Task: estimate the DFT (r2SCAN) result for the (10$\bar{1}$0) facet of ZrAgAl [P$\bar{6}$2m] (slab thickness = 5.9 Å).
Answer: DOS within ~0.2 eV of E$_{F}$ 1.158 states/eV per atom

Q: What does GW (G0W0@r2SCAN) give for Ag substituting for Ge in ZnGeO3 [Pnma] (1 in 8) (remark: doubtful)?
A: The theoretical widest band gap in the vicinity of the Fermi level is 1.568 eV.

Task: estimate the hybrid DFT (HSE06) result for substitutional yttrium on the hafnium site in Hf$_{2}$CSn [R$\bar{3}$m] (substituted fraction x = 1/14).
Answer: substitution energy E$_{sub}$ 0.00 eV

Q: What does vdW-DF2 give for substitutional zirconium on the vanadium site in VNbCSn [P$\bar{3}$m1] (substituted fraction x = 1/8)?
A: The DOS within ~0.4 eV of E$_{F}$ is 0.617 states/eV per atom.

Task: estimate the DFT (r2SCAN) result for Ca$_{2}$Pd$_{6}$Ga [C2/m].
Answer: a 9.708 Å, lattice parameter b 5.663 Å, lattice constant c 6.106 Å, density 8.061 g/cm³, mean nearest-neighbor separation 2.587 Å and interaxial angle β in the conventional cell 104.6 deg

Task: estimate the DFT (r2SCAN) result for Sr$_{2}$Pt$_{4}$PdGa$_{3}$ [P$\bar{4}$m2].
Answer: a 4.219 Å and lattice constant c 10.96 Å

Task: estimate the hybrid DFT (HSE06) result for a (100) surface slab of Zr$_{2}$Ge (thickness ≈ 10 Å).
Answer: DOS within ~0.2 eV of E$_{F}$ 0.783 states/eV per atom

Q: What does DFT (PBEsol) give for MgZrRhIn [F$\bar{4}$3m]?
A: The effective mass of electrons is 0.73 m_0.

Q: What does HSE12s give for a neutral missing titanium atom (13-fold site) in Ti$_{6}$PtGe$_{2}$ [P$\bar{6}$2m] (27-atom supercell)?
A: The DOS within ~0.4 eV of E$_{F}$ is 0.816 states/eV per atom.

Task: estimate the DFT (r2SCAN) result for the (11$\bar{2}$0) facet of VTa$_{2}$NbC$_{4}$ [R$\bar{3}$m] (slab thickness = 7.7 Å).
Answer: DOS within ~0.2 eV of E$_{F}$ 0.505 states/eV per atom

Q: What does mBEEF give for the (010) facet of zinc selenide [Pmmn] (slab thickness = 12.3 Å) (remark: doubtful: it includes the strain energy of another functional's geometry)?
A: The surface energy is 0.20 J/m^2.
As measured, ZnSe (F-43m) has a surface energy of 0.6 J/m² ((110) face, fracture energy, fracture experiments).

Task: estimate the DFT (PBEsol) result for substitutional titanium on the scandium site in cryolite-type sodium hexafluoroscandate (substituted fraction x = 1/4).
Answer: M$_{tot}$ per cell 1 μ_B and maximum spin magnetic moment on a single atom 0.750 μ_B

Q: What does DFT (r2SCAN) give for Ti substituting for V in TaVPd6 [P4/mmm] (1 in 4) (remark: doubtful: the average over energy may be far from the value at the Fermi level itself, and can even change the other way)?
A: The spin polarization near the Fermi level is 64.83 %.

Task: estimate the hybrid DFT (HSE06) result for YNiGe [Pnma].
Answer: DOS within ~0.4 eV of E$_{F}$ 0.419 states/eV per atom

Q: What does HSE03 give for Al$_{2}$SiSe [I$\bar{4}$2d]?
A: The theoretical bandgap is 1.62 eV.

Q: What does hybrid DFT (HSE06) give for a neutral Te-on-Cr antisite in PdCr2Te4 [I41/amd] (28-atom cell, from the pure elements) (remark: doubtful: it includes the strain energy of another functional's geometry)?
A: The formation energy E$_{f}$ is 1.74 eV.

Q: What does DFT (r2SCAN) give for the (100) facet of BeZn$_{3}$Se$_{4}$ [I$\bar{4}$2m] (slab thickness = 8.3 Å)?
A: The CBM depth below vacuum is 4.91 eV.

Q: What does HSE12 give for ordered CsYS$_{1.5}$Te$_{0.5}$ [P3m1]?
A: The theoretical widest band gap in the vicinity of the Fermi level is 1.951 eV and the theoretical gap between the highest occupied and lowest unoccupied levels is 1.951 eV.

Task: estimate the DFT (r2SCAN) result for the neutral tellurium self-interstitial in Sc$_{3}$Te$_{4}$ [Pbam] (28-atom supercell).
Answer: DOS within ~0.4 eV of E$_{F}$ 0.257 states/eV per atom

Task: estimate the r2SCAN+D3(BJ)-ATM result for Ti$_{4}$Cu$_{5}$Ag [Cmmm] (remark: doubtful: it includes the strain energy of another functional's geometry).
Answer: enthalpy of formation -0.03 eV atom⁻¹

Q: What does revTPSS give for a neutral Zr-on-W antisite in ZrV4W [F-43m] (24-atom cell, from the pure elements) (remark: doubtful: it includes the strain energy of another functional's geometry)?
A: The formation energy E$_{f}$ is 0.24 eV.

Q: What does r2SCAN+D3(BJ)-ATM give for the (010) facet of Ba$_{2}$RuO$_{2}$Se$_{2}$ [C2/m] (slab thickness = 8.0 Å)?
A: The maximum spin magnetic moment on a single atom is 1.284 μ_B.

Q: What does DFT (PBEsol) give for a neutral O interstitial in Ca2Ir2GaSi [P4mm] (24-atom cell, from the pure elements)?
A: The formation energy E$_{f}$ is -4.60 eV.

Task: estimate the DFT (LDA) result for CoPt [I4$_{1}$/amd] (remark: doubtful: it includes the strain energy of another functional's geometry).
Answer: enthalpy of formation -0.02 eV atom⁻¹
Experiment gives CoPt (P4/mmm) a formation enthalpy of -25 kJ/mol (thermochemical compilation).

Task: estimate the hybrid DFT (HSE06) result for substitutional titanium on the indium site in In$_{2}$GeSiO$_{7}$ [Cm] (substituted fraction x = 1/6) (remark: doubtful: it includes the strain energy of another functional's geometry).
Answer: substitution energy E$_{sub}$ -3.52 eV

Task: estimate the DFT (LDA) result for substitutional lead on the antimony site (site 2 of 4) in a sheet of ordered Sb$_{2}$Se$_{1.5}$Te$_{1.5}$ (substituted fraction x = 1/8) (remark: doubtful).
Answer: M$_{tot}$ per cell 0.257 μ_B and maximum spin magnetic moment on a single atom 0.037 μ_B

Task: estimate the hybrid DFT (HSE06) result for the (10-10) surface of PdRhSe3 [R-3] (5.5 Å film) (remark: doubtful: it includes the strain energy of another functional's geometry).
Answer: surface energy 0.71 J/m^2

Task: estimate the rVV10 result for hafnium diselenide [C2/m].
Answer: theoretical bandgap 0.41 eV
In the lab, HfSe2 (P-3m1) shows a band gap of 1.13 eV (n-type).

Q: What does DFT (r2SCAN) give for substitutional tin on the antimony site in Na$_{2}$ScSbSe$_{4}$ [P2/m] (substituted fraction x = 1/4)?
A: The substitution energy E$_{sub}$ is -0.15 eV.

Task: estimate the DFT (LDA) result for substitutional silicon on the phosphorus site (site 2 of 3) in Ga$_{4}$NP$_{3}$ [R3m] (substituted fraction x = 1/12) (remark: doubtful: it includes the strain energy of another functional's geometry).
Answer: substitution energy E$_{sub}$ 1.69 eV

Task: estimate the DFT (PBEsol) result for substitutional antimony on the copper site (site 2 of 3) in Cu$_{3}$ZnF$_{8}$ [Cm] (substituted fraction x = 1/9).
Answer: a 13.19 Å, lattice parameter b 3.900 Å, lattice constant c 6.612 Å, average distance from the impurity site to the 5 nearest atoms 2.143 Å and ΔV$_{atom}$/V$_{atom}$ 1.537 %

Task: estimate the OFR2 result for V5Mo4 [I4/mmm].
Answer: DOS within ~0.4 eV of E$_{F}$ 0.989 states/eV per atom